Simulation summary

* Sr2MgWO6 in I4/m: PBEsol0 computed smallest direct gap 5.064 eV; vs experiment: optical gap 3.6 eV (at room temperature, from the onset of optical absorption)
* antimony, 2D sheet: vdW-DF-cx work function 3.91 eV
* CuPt-ordered AsGa2P, +1% equibiaxial strain in (0001): PBE0@PBE computed smallest direct gap 2.301 eV; vs experiment: GaP0.5As0.5 (alloy, F-43m): smallest direct gap 2.04 eV (polycrystal, 1e+17 carriers per cm³, 300 K, electroreflectance)
* Hf3Se5Te, 2D sheet: PBE electron affinity 4.87 eV
* Ga2Hg2SSe3 in P3m1, cell parameters taken from In2Ga2SSe3: PBE+D4 computed band gap 0.00 eV
* tetragonal lead titanate, uniaxial strain ε = +0.8% along [110]: PBEsol (remark: doubtful) electron effective mass 0.80 electron masses
* Na3AsSe4 in I-43m: HSE06+D3(BJ) computed smallest direct gap 1.354 eV
* Ga2Al2P3As in Cm, +1.5% uniaxial strain along [001], other dimensions held: HSE06@PBE computed smallest direct gap 1.825 eV
* In2MnNi4Sc in R-3m, +1.5% equibiaxial strain in (0001), other strain components zero: MACE-MPA-0 (machine-learned potential) energy relative to the unstrained cell 5.792 meV/atom, mean in-plane stress, positive in tension 4.028 GPa
* monoclinic lanthanum tantalate in P21/c, uniaxial strain ε = +0.5% along [010]: r2SCAN lattice constant a 7.662 Å, lattice constant b 5.604 Å, lattice constant c 7.807 Å, density 7.758 g/cm³, mean distance to the nearest neighbour 2.033 Å, shortest distance from O to its first shell of neighbours 1.922 Å; vs experiment: LaTaO4 (monoclinic P21/c): a = 7.701, b = 5.561 Å (ceramic, powder XRD, on the paper's own axes)
* AlGa2P3 in I-4m2, +1.5% equibiaxial strain in (001): PBEsol (remark: without LO-TO splitting) highest zone-center phonon 433 cm⁻¹
* Au3Pd in Pmmn: LAK (remark: doubtful: it includes the strain energy of another functional's geometry) formation energy -0.04 eV per atom; vs experiment: Au3Pd (alloy, Fm-3m): formation enthalpy -32 kJ/mol (298 K, direct reaction calorimetry)
* coesite (silica), -4.5% equibiaxial strain in (001): PBEsol (remark: without LO-TO splitting) highest zone-center phonon 1293 cm⁻¹; vs experiment: unstrained SiO2 (P42/mnm): highest zone-centre phonon 966.2 cm⁻¹ (Raman)
* zinc blende cadmium sulfide in F-43m, under 2 GPa: PBEsol lattice constant a 5.775 Å, density 4.983 g/cm³, mean distance to the nearest neighbour 2.501 Å, shortest distance from Cd to its first shell of neighbours 2.501 Å, longest distance from Cd to its first shell of neighbours 2.501 Å, change in volume -2.957 %; vs experiment: CdS (F-43m) at ambient pressure: a = 5.832 Å (X-ray diffraction); CdS (cubic, F-43m) at ambient pressure: density 4.82 g/cm³
* GaIn3O6 in R3, +3% equibiaxial strain in (0001): PBE (remark: doubtful) energy relative to the unstrained cell 20.96 meV/atom
* SiSn in C2/c, +0.5% equibiaxial strain in (001): PBE lowest optical phonon at the zone centre (negative if imaginary) 57.29 cm⁻¹
* HgSTe4 in Pmmn: PBEsol lowest optical phonon at the zone centre (negative if imaginary) -43.90 cm⁻¹
* FeP2S6V in C2, -1% equibiaxial strain in (001): r2SCAN+rVV10 magnetic moment 0.10 μB per atom
* titanium orthosilicate in F-43m: r2SCAN volume 20.5 Å³ per atom
* GeS2SnTe2 in Pm, under 1.5 GPa: PBE+D3 computed band gap 0.00 eV
* CaLaO6Ti2 in Fm-3m: r2SCAN formation energy -3.47 eV per atom
* Ag3Cu3Sn2 in Pm: PBEsol volume 16.1 Å³ per atom
* CoNi3 in R-3m, +1.5% equibiaxial strain in (0001): r2SCAN density of states within about 0.2 eV of the Fermi level 1.112 states/eV per atom, mean Fermi velocity 3.294 10⁵ m/s, spin polarisation near the Fermi level -75.09 %, largest spin moment on one atom 1.910 μB; vs experiment: unstrained CoNi3 (Fm-3m): ordered moment 1.9 μB (for Co, neutron diffraction)
* MoS4Zr, 2D sheet, biaxial in-plane strain ε = +0.5%: RPBE work function 6.04 eV